Computed values

Task: estimate the MACE-MPA-0+D3(BJ) (machine-learned potential) result for InAlAsSb (Pmm2).
Answer: mean atomic volume 28 Å3/atom

In the lab, unstrained NaFeO2 (Pna21) shows a volume of 13.60 Å³/atom (diffraction).
Task: estimate the DFT (PBEsol) result for monoclinic sodium ferrite (NaFeO2) (C2/m) (+2% biaxial strain in the (001) plane).
Answer: mean atomic volume 11 Å3/atom

Task: estimate the DFT (r2SCAN) result for monoclinic InGaAl2N4 (Pm).
Answer: mean atomic volume 12 Å3/atom

Task: estimate the DFT (PBEsol) result for monoclinic AlInGa4P4As2 (Cm) (+2% biaxial strain in the (100) plane).
Answer: mean atomic volume 22 Å3/atom